At the PBEsol level, cristobalite-like GeSe2 in I-42d, tetragonal shows a length of lattice vector a of 5.777 Å and a cell parameter along the c axis of 9.624 Å. When it is measured, a = 5.731, c = 9.691 Å (powder X-ray diffraction).
According to r2SCAN, AlN has a length of lattice vector a of 3.107 Å and a cell parameter along the c axis of 4.979 Å. Experiment gives it a = 3.112, c = 4.98 Å.
According to r2SCAN, a germanium dopant on an arsenic site (Ge_As) in La2AsSe in Pmmn, orthorhombic (1 of 8 replaced) has a length of lattice vector a of 4.358 Å, a cell length b of 6.156 Å, a cell parameter along the c axis of 8.731 Å, a doped-site bond distance d_avg, averaged over the 6 nearest neighbours of 3.036 Å and a relative change in volume per atom of 0.457 %.
According to PBEsol, G-phase Ti6Co7Al16 has a length of lattice vector a of 11.66 Å.